Computed values

compound	space group	system	expt.	theory	remark	result
C	Fd-3m, No. 227	-	volume 5.67 Å³/atom (293 K, diffraction)	r2SCAN+rVV10	-	cell volume per atom 5.6 Å³/atom
Eu3La4Pd3	P63mc, No. 186	-	-	PBE+U	-	calculated Eg sampled on the k-grid (possibly larger than the full-zone gap, set to 0 when less than 0.1 eV) 0.00 eV
RuPdNiSi6	I4mm, No. 107	-	-	DFT-PBE	-	electronic DOS in a window of about ±0.2 eV centered on the Fermi energy 0.299 states/eV per atom
CuPt-ordered Ga2PAs	R3m	+0.5% uniaxial strain along [11-20]	-	MACE-MPA-0+D3(BJ) (machine-learned potential)	-	E(ε) − E(0) 0.181 meV per atom; uniaxial normal stress (compression negative) 0.536 GPa
VN	P63/mmc, No. 194	biaxially strained by +1% in the (0001) plane	-	GFN1-xTB (tight binding)	without LO-TO splitting	top zone-centre optical mode 449 cm^-1
bcc Fe	Im-3m, No. 229	-	saturation moment per atom 2.2 μB (bcc, 0 K)	DFT (LDA)	-	net magnetization 2.01 μB per atom
SnSe2	-	atomically thin sheet, biaxially strained in plane by +1.5%	-	DFT-PBE	-	conduction band minimum below the vacuum level 5.33 eV
ordered Hf0.5Zr0.5N	P4/mmm, No. 123	fixed HfTiN2 cell	-	DFT-PBE	-	bulk modulus B0 391 GPa
Ga2AlN3	P3m1, No. 156	-	Ga2AlN3 (alloy, P63mc): band gap 4.09 eV (film, photoluminescence peak)	PBE0@PBE	-	calculated band gap 4.33 eV
Ba3ZrSn2O9	Cmmm	-	-	vdW-DF-cx	-	cell volume per atom 14.6 Å³/atom
Ag2MgPb	P63/mmc, No. 194	-	-	LAK	-	electronic DOS in a window of about ±0.2 eV centered on the Fermi energy 0.214 states/eV per atom
body-centered cubic Al	-	-	-	LDA (VWN)	-	electronic DOS in a window of about ±0.2 eV centered on the Fermi energy 0.437 states/eV per atom